## hexagonal molybdenum trichloride in P6_3/mcm
r2SCANh results
maximum atomic magnetic moment μ_max: 1.92 Bohr magnetons
saturation magnetisation μ_0M_s: 0.00 T

## monoclinic Li4Fe5(PO4)6 in Pc
r2SCAN+U results
remark: the magnetic order is undecided
maximum atomic magnetic moment μ_max: 4.03 Bohr magnetons
saturation magnetisation μ_0M_s: 0.10 T
ferromagnetic stabilization energy relative to the lowest competing magnetic order: -13 meV per magnetic atom

## hexagonal Mn2Ni2GaGe in P-6m2
r2SCAN results
remark: the magnetic order is undecided
maximum atomic magnetic moment μ_max: 3.77 Bohr magnetons
saturation magnetisation μ_0M_s: 1.19 T
spin polarization ratio at the Fermi energy (absolute value): 21 %
ferromagnetic stabilization energy relative to the lowest competing magnetic order: 4 meV per magnetic atom

## tetragonal EuYN2 in P4/mmm
r2SCAN results
remark: the magnetic order is undecided
maximum atomic magnetic moment μ_max: 6.22 Bohr magnetons
saturation magnetisation μ_0M_s: 1.14 T
spin polarization ratio at the Fermi energy (absolute value): 100 %
ferromagnetic stabilization energy relative to the lowest competing magnetic order: 0.0 meV per magnetic atom

## triclinic Zn2FeWO6 in P1
r2SCAN+U results
maximum atomic magnetic moment μ_max: 3.41 Bohr magnetons
saturation magnetisation μ_0M_s: 0.00 T
ferromagnetic stabilization energy relative to the lowest competing magnetic order: -4 meV per magnetic atom

## CrCoGe in P-62m
PBE results
maximum atomic magnetic moment μ_max: 2.54 Bohr magnetons
saturation magnetisation μ_0M_s: 0.29 T
spin polarization ratio at the Fermi energy (absolute value): 19 %
ferromagnetic stabilization energy relative to the lowest competing magnetic order: -79.8 meV per magnetic atom

## orthorhombic Rb2MnSe2 in Ibam
r2SCAN+rVV10 results
maximum atomic magnetic moment μ_max: 4.19 Bohr magnetons
saturation magnetisation μ_0M_s: 0.00 T
ferromagnetic stabilization energy relative to the lowest competing magnetic order: -145 meV per magnetic atom

## orthorhombic CoCrO2(OH)2 in Pmc2_1
r2SCAN+U+rVV10 results
maximum atomic magnetic moment μ_max: 2.41 Bohr magnetons
saturation magnetisation μ_0M_s: 0.00 T
ferromagnetic stabilization energy relative to the lowest competing magnetic order: -13 meV per magnetic atom

## cubic Laves phase GdIr2
r2SCAN results
maximum atomic magnetic moment μ_max: 7.11 Bohr magnetons
saturation magnetisation μ_0M_s: 1.51 T
spin polarization ratio at the Fermi energy (absolute value): 17 %
ferromagnetic stabilization energy relative to the lowest competing magnetic order: 18 meV per magnetic atom
measured: saturation moment per atom 2.3 μB (MgCu2 type, 0 K)

## hexagonal Sc6IrTe2 in P-62m
r2SCAN results
maximum atomic magnetic moment μ_max: 0.08 Bohr magnetons
saturation magnetisation μ_0M_s: 0.05 T
spin polarization ratio at the Fermi energy (absolute value): 6 %
ferromagnetic stabilization energy relative to the lowest competing magnetic order: 1 meV per magnetic atom

## NiAs-type cobalt(II) selenide
r2SCAN results
maximum atomic magnetic moment μ_max: 1.54 Bohr magnetons
saturation magnetisation μ_0M_s: 0.53 T
spin polarization ratio at the Fermi energy (absolute value): 6 %

## Sr2FeO3I in Cm
r2SCAN+U results
maximum atomic magnetic moment μ_max: 3.71 Bohr magnetons
saturation magnetisation μ_0M_s: 0.00 T
ferromagnetic stabilization energy relative to the lowest competing magnetic order: -62 meV per magnetic atom

## monoclinic manganese(III) oxide in C2/m
r2SCAN+U results
maximum atomic magnetic moment μ_max: 3.26 Bohr magnetons
saturation magnetisation μ_0M_s: 0.00 T
ferromagnetic stabilization energy relative to the lowest competing magnetic order: -36 meV per magnetic atom
measured: Mn2O3 (Pbca): ordered moment 4.2 μB (for Mn, 2 K, neutron powder diffraction)

## tetragonal TaV2O6 in P4_2/mnm
r2SCAN+rVV10 results
maximum atomic magnetic moment μ_max: 1.19 Bohr magnetons
saturation magnetisation μ_0M_s: 0.37 T
spin polarization ratio at the Fermi energy (absolute value): 100 %
ferromagnetic stabilization energy relative to the lowest competing magnetic order: 11 meV per magnetic atom

## triclinic V9O10 in P-1
r2SCAN+U results
maximum atomic magnetic moment μ_max: 2.15 Bohr magnetons
saturation magnetisation μ_0M_s: 0.00 T
ferromagnetic stabilization energy relative to the lowest competing magnetic order: -239.6 meV per magnetic atom

## hexagonal UIrIn in P-62m
r2SCAN results
maximum atomic magnetic moment μ_max: 2.14 Bohr magnetons
saturation magnetisation μ_0M_s: 0.00 T
spin polarization ratio at the Fermi energy (absolute value): 0.0 %
ferromagnetic stabilization energy relative to the lowest competing magnetic order: -48 meV per magnetic atom

## rhombohedral Fe2NiBe3 in R-3m
r2SCAN results
maximum atomic magnetic moment μ_max: 2.67 Bohr magnetons
saturation magnetisation μ_0M_s: 1.04 T
spin polarization ratio at the Fermi energy (absolute value): 51 %
ferromagnetic stabilization energy relative to the lowest competing magnetic order: 36 meV per magnetic atom

## monoclinic CoMnPN3 in Cc
r2SCAN+rVV10 results
maximum atomic magnetic moment μ_max: 3.72 Bohr magnetons
saturation magnetisation μ_0M_s: 0.00 T

## calcite-type vanadium borate in R-3c
PBE results
maximum atomic magnetic moment μ_max: 1.59 Bohr magnetons
saturation magnetisation μ_0M_s: 0.51 T
spin polarization ratio at the Fermi energy (absolute value): 100 %
ferromagnetic stabilization energy relative to the lowest competing magnetic order: 39.9 meV per magnetic atom
measured: net moment 0.362 μB/atom (from static magnetisation)

## hexagonal CoTiNb2S6 in P6_322
r2SCAN results
maximum atomic magnetic moment μ_max: 2.01 Bohr magnetons
saturation magnetisation μ_0M_s: 0.09 T
spin polarization ratio at the Fermi energy (absolute value): 49 %
ferromagnetic stabilization energy relative to the lowest competing magnetic order: 39 meV per magnetic atom

## Cs2TlCuF6 in Fm-3m
r2SCAN+rVV10 results
maximum atomic magnetic moment μ_max: 1.09 Bohr magnetons
saturation magnetisation μ_0M_s: 0.00 T
ferromagnetic stabilization energy relative to the lowest competing magnetic order: -73 meV per magnetic atom

## monoclinic ordered W0.6Mo0.4Cl3 in C2/m
r2SCAN+U+rVV10 results
maximum atomic magnetic moment μ_max: 2.13 Bohr magnetons
saturation magnetisation μ_0M_s: 0.00 T
ferromagnetic stabilization energy relative to the lowest competing magnetic order: -34 meV per magnetic atom

## cubic NaAg2CuF6 in Fm-3m
r2SCAN results
maximum atomic magnetic moment μ_max: 1.23 Bohr magnetons
saturation magnetisation μ_0M_s: 0.00 T
ferromagnetic stabilization energy relative to the lowest competing magnetic order: -2 meV per magnetic atom

## monoclinic AgVCl6 in C2/c
r2SCAN+rVV10 results
maximum atomic magnetic moment μ_max: 0.83 Bohr magnetons
saturation magnetisation μ_0M_s: 0.00 T

## rhombohedral manganese(III) chloride in R-3
HSE06 results
maximum atomic magnetic moment μ_max: 4.43 Bohr magnetons
saturation magnetisation μ_0M_s: 0.52 T
ferromagnetic stabilization energy relative to the lowest competing magnetic order: 23 meV per magnetic atom

## Na4Ni3ScO8 in C2/m
r2SCAN results
remark: the magnetic order is undecided
maximum atomic magnetic moment μ_max: 0.86 Bohr magnetons
saturation magnetisation μ_0M_s: 0.21 T
spin polarization ratio at the Fermi energy (absolute value): 100 %
ferromagnetic stabilization energy relative to the lowest competing magnetic order: 0.0 meV per magnetic atom

## Mn3VF8 in Cmmm
r2SCAN+U results
maximum atomic magnetic moment μ_max: 4.26 Bohr magnetons
saturation magnetisation μ_0M_s: 0.15 T
ferromagnetic stabilization energy relative to the lowest competing magnetic order: -13 meV per magnetic atom

## Ta2Fe3Co in P63/mmc
r2SCAN results
maximum atomic magnetic moment μ_max: 2.48 Bohr magnetons
saturation magnetisation μ_0M_s: 1.19 T
spin polarization ratio at the Fermi energy (absolute value): 3 %
ferromagnetic stabilization energy relative to the lowest competing magnetic order: 9 meV per magnetic atom

## tetragonal MnRhP in P4/nmm
r2SCAN results
maximum atomic magnetic moment μ_max: 3.55 Bohr magnetons
saturation magnetisation μ_0M_s: 0.93 T
spin polarization ratio at the Fermi energy (absolute value): 27 %
ferromagnetic stabilization energy relative to the lowest competing magnetic order: 18.6 meV per magnetic atom
measured: MnRhP (P-62m): saturation moment per atom 1.067 μB (single crystal, 2 K, SQUID magnetometry)

## monoclinic Gd2ZnS4 in P2_1
PBE results
maximum atomic magnetic moment μ_max: 6.89 Bohr magnetons
saturation magnetisation μ_0M_s: 0.00 T
ferromagnetic stabilization energy relative to the lowest competing magnetic order: -2.9 meV per magnetic atom

## tetragonal DyScGe in I4/mmm
r2SCAN results
remark: 4f moments left out
maximum atomic magnetic moment μ_max: 0.26 Bohr magnetons
saturation magnetisation μ_0M_s: 0.14 T
spin polarization ratio at the Fermi energy (absolute value): 50 %
ferromagnetic stabilization energy relative to the lowest competing magnetic order: 23 meV per magnetic atom

## Li2MnO2 in P-3m1
HSE06 results
maximum atomic magnetic moment μ_max: 4.27 Bohr magnetons
saturation magnetisation μ_0M_s: 0.00 T
ferromagnetic stabilization energy relative to the lowest competing magnetic order: -28 meV per magnetic atom